First-principles data

RbKCdO2 (I4mm), -1.5% biaxial strain in the (001) plane / PBEsol+D3(BJ) / electron effective mass m*: 0.66 m_0
CdSiSe (P3m1, #156), at a pressure of 1 GPa / rMS-RPBEl / near-Fermi-level density of states (DOS, window half-width ≈ 0.2 eV): 0.336 states/eV per atom / Fermi-surface average of vF: 8.247 10⁵ m/s
C15H15N3O2 (P-1, #2), at a pressure of 4 GPa / PBEsol+D3(BJ) / electron effective mass m*: 1.78 m_0
KInP2S7 (C2, #5), at a pressure of 0.5 GPa / r2SCANh / calculated minimum direct band gap: 3.205 eV
Mn2Ru5Co (P3m1, #156) / PBEsol+DMFT / calculated energy band gap: 0.00 eV
orthorhombic NiGe (Pnma) / r2SCAN / volume per atom: 13.3 A^3/atom [lab value: volume = 13.40 Å³/atom (diffraction)]
FeCo2Ga3 (P4/mmm, #123) / HSE06 (remark: doubtful: the cell isn't fully relaxed) / magnetic moment: 0.89 μ_B/atom
MoC2 (P6/mmm, #191), constrained to the MoB2 lattice / N12-SX / calculated energy band gap: 0.00 eV
15R-SiC (R3m), +1.5% shear strain between [11-20] and [1-100] / PET-OMat-S (machine-learned potential) / E(ε) − E(0): 1.350 meV/atom / shear component of the stress tensor: 2.787 GPa
CrPTe3 (C2/m, #12), +2% biaxial strain parallel to (001) / rev-vdW-DF2 / near-Fermi-level density of states (DOS, window half-width ≈ 0.2 eV): 0.381 states/eV per atom / spin polarisation in the vicinity of the Fermi level: -5.78 % / largest local magnetic moment (spin contribution): 2.823 Bohr magnetons / E(ε) − E(0): 6.100 meV/atom / average in-plane stress (tensile positive): 1.714 GPa
LaYNi4Ga2 (P-6m2, #187) / r2SCAN / cell length a: 4.138 Å / c: 9.321 Å / density: 7.231 g/cm^3 / mean nearest-neighbour distance: 2.520 Å / shortest La–neighbor distance in the first coordination shell: 2.870 Å / longest La bond length in the first coordination shell: 3.423 Å
TiNb2Si2 (P4/mbm, #127) / PET-OMat-S (machine-learned potential) (remark: without LO-TO splitting) / highest optical phonon frequency at Γ: 464 cm⁻¹
NaCdF3 (R3c) / HSE06 / calculated minimum direct band gap: 5.513 eV
RhNi6AgAl8 (Cmmm) / PET-OMat-S (machine-learned potential) / formation enthalpy: -0.62 eV/atom
Zr2WTi2C5 (R-3m, #166), at a pressure of 12 GPa / PBEsol / near-Fermi-level density of states (DOS, window half-width ≈ 0.4 eV): 0.252 states/eV per atom
Ru5Ir2Si2Ge2 (P3m1, #156) / r2SCAN / near-Fermi-level density of states (DOS, window half-width ≈ 0.4 eV): 0.684 states/eV per atom / spin polarisation in the vicinity of the Fermi level: -11.26 % / largest local magnetic moment (spin contribution): 1.267 Bohr magnetons
MgCd3Zn2Se6 (Cm, #8) / AK13 / electron effective mass m*: 0.23 m_0
Ge3S2Te4 (P3m1, #156) / r2SCAN+D3(BJ) / density: 5.802 g/cm^3 / mean nearest-neighbour distance: 2.651 Å / cell length a: 3.662 Å / c: 19.53 Å / d_avg (Ge site to first-shell neighbours): 2.628 Å
Ta3Cr7FeAl (P3m1, #156) / SevenNet-0 (machine-learned potential) / VRH shear modulus G: 30.66 GPa / E_VRH: 88.05 GPa / C11: 270.7 GPa / C12: 213.2 GPa / C13: 201.8 GPa / C33: 278.5 GPa
alpha-As2Te3 (C2/m, #12), +1% strain applied along the [001] axis / r2SCAN+D3(BJ) / cell length a: 14.54 Å / b: 4.009 Å / c: 10.05 Å / density: 6.061 g/cm^3 / mean nearest-neighbour distance: 2.704 Å / shortest As–neighbor distance in the first coordination shell: 2.641 Å [lab value: As2Te3 (C2/m): a = 14.4 Å (300 K, on the paper's own axes); unstrained As2Te3 (monoclinic, C2/m): density = 6.25 g/cm³]
PtFe15 (Pm-3m, #221), -1% strain applied along the [001] axis / r2SCAN / magnetic moment: 2.47 μ_B/atom
Sc3AuGa3Ge2 (P-62m, #189) / r2SCAN / B0: 94 GPa
AgCuBrI (P3m1) / QSGW / calculated minimum direct band gap: 3.005 eV
SC16 GaAs (Pa-3) / r2SCAN / cell length a: 6.961 Å / density: 5.696 g/cm^3 / mean nearest-neighbour distance: 2.415 Å [lab value: GaAs (F-43m): density = 5.32 g/cm³ (semi-insulating)]
HfSSe (P63mc, #186), -0.75% strain applied along the [1-100] axis / rev-vdW-DF2 / calculated energy band gap: 0.57 eV
AlSiO3 (P-31m, #162), +0.5% biaxial strain parallel to (0001) / r2SCAN (remark: doubtful) / electron effective mass m*: 2.50 m_0
Ca2Ge4Se3S3 (P2/m, #10), constrained to the Ca2Sn4Se3S3 lattice / r2SCAN / calculated minimum direct band gap: 0.783 eV
CaScS2 (R-3m, #166) / HSE06 / C13: 52.63 GPa / C33: 144.5 GPa / C44: 70.38 GPa / Poisson's ratio (Hill): 0.219 / longitudinal wave speed cL in a polycrystal: 7.108 km/s / transverse elastic wave velocity in the polycrystal: 4.264 km/s
Zr2HgAl (P4/mmm, #123) / PBEsol / near-Fermi-level density of states (DOS, window half-width ≈ 0.2 eV): 0.720 states/eV per atom / Fermi-surface average of vF: 3.982 10⁵ m/s
GeAt2 (P63mc, #186) / r2SCAN+rVV10 / directional harmonic mean hole mass ⟨1/mh*⟩⁻¹: 1.069 m_0
TaSiCSn (Pmm2, #25) / r2SCAN / 589 nm reflectivity: 45.78 % / refractive index at 589 nm: 2.821 / k at 589 nm: 2.492 / refractive index at 193 nm: 1.781 / k at 193 nm: 2.188
MgCoNi3O8 (R-3m, #166), -3% biaxial strain parallel to (11-20) / PBEsol / volume per atom: 9.6 A^3/atom